Computed values

Compound  Method  Cell volume per atom [Å³/atom]  measured
δ-TiH₂  GGA-PBEsol  7  volume 7.42 Å³/atom (diffraction)